Calculated properties

Pt4Zn3Ga (I4/mmm, tetragonal) was studied in r²SCAN, where its cell volume per atom equals 14.3 Å³ per atom.
A (-113)-oriented surface of Pd13Sn2 (P-1, triclinic) was studied in RPBE, where its surface energy γ equals 1.00 J m-2.
Within HSE06, In4S5 (C2/m, monoclinic) is found to have a theoretical minimum direct energy gap of 2.20 eV.
Within r²SCAN, a (111)-oriented surface of TiMoN2 (Pmmn, orthorhombic) is found to have a surface energy γ of 2.23 J m-2.
Within PBEsol, Sc9Al3O2 (P-3m1, trigonal) is found to have a crystal density of 3.45 g/cm³, an E_compound − E_competing phases of 20 meV atom⁻¹ and an electronic DOS g(EF) of 1.06 per eV per atom.
SrAu2Bi4 (P42/mnm, tetragonal) was studied in r2SCAN+rVV10, where its crystal density equals 10.85 g/cm³, its E_compound − E_competing phases equals 90 meV atom⁻¹, its energy of cohesion equals 3.10 eV per atom and its electronic DOS g(EF) equals 0.50 per eV per atom.
Within r²SCAN, a (110)-oriented surface of Mg15OsSi16O48 (Cm, monoclinic) (remark: may be polar) is found to have a surface energy γ of 1.15 J m-2.
Within r2SCAN+rVV10, GaSiSe (R-3m) is found to have a cell volume per atom of 23.2 Å³ per atom.
Within r2SCAN+rVV10, BiInTe (Pnma, orthorhombic) is found to have a ΔEf of -0.31 eV per atom.
Within r²SCAN, moganite (silica) (C2/c, monoclinic) is found to have a magnetic moment of 0.00 Bohr magnetons per atom.
Within r2SCAN+rVV10, Zr2CuGa3 (Cm, monoclinic) is found to have an elastic shear modulus of 79 GPa and an elastic modulus of 196 GPa.
Within r²SCAN, a (201)-oriented surface of Hf2TcGa2 (P4/mbm, tetragonal) is found to have a surface energy γ of 2.08 J m-2.
Within B3LYP, Lu7Bi8RhO32 (C2, monoclinic) is found to have a crystal density of 9.36 g/cm³.
In32IrS31 (Cm, monoclinic) was studied in r²SCAN, where its theoretical energy band gap equals 0.13 eV.
Within HSE06, BaInP (Pnma, orthorhombic) is found to have a theoretical energy band gap of 0.00 eV.
ordered Sn0.9375Si0.0625O2 (Fmmm, orthorhombic) was studied in B3LYP, where its ΔEf equals -1.70 eV per atom.
Bi2SnSe4 (R-3m, rhombohedral) was studied in vdW-DF3-opt2, where its cell volume per atom equals 28.3 Å³ per atom.
Cu2MgIn2S5 (C2221, orthorhombic) was studied in r²SCAN, where its optical dielectric constant calculated with r2SCAN equals 7.09.
Within HSE06, Ag2Zn(CO3)2 (R-3, rhombohedral) is found to have a theoretical minimum direct energy gap of 3.55 eV and a theoretical band gap with SOC of 3.12 eV.
Sc2Si2O7 (P21/m) was studied in HSE06, where its theoretical minimum direct energy gap equals 6.63 eV.
Within r2SCAN+rVV10, BaSnO2 (Pmmn, orthorhombic) is found to have a crystal density of 5.04 g/cm³, an E_compound − E_competing phases of 226 meV atom⁻¹ and an energy of cohesion of 4.98 eV per atom.
monazite-type calcium selenate (ion: Mn2+, site: Ca) was studied in a hybrid's calculation of manganese's light (HSE06 ΔSCF on r2SCAN+U's structure, scaled to measurement), where its Mn²⁺ emission energy equals 2.12 eV.
chalcopyrite-type CuPN2 was studied in r²SCAN, where its elastic shear modulus equals 108 GPa and its elastic modulus equals 279 GPa.
Within r²SCAN, YCuAs2 (P4/nmm, tetragonal) is found to have a magnetic moment of 0.00 Bohr magnetons per atom.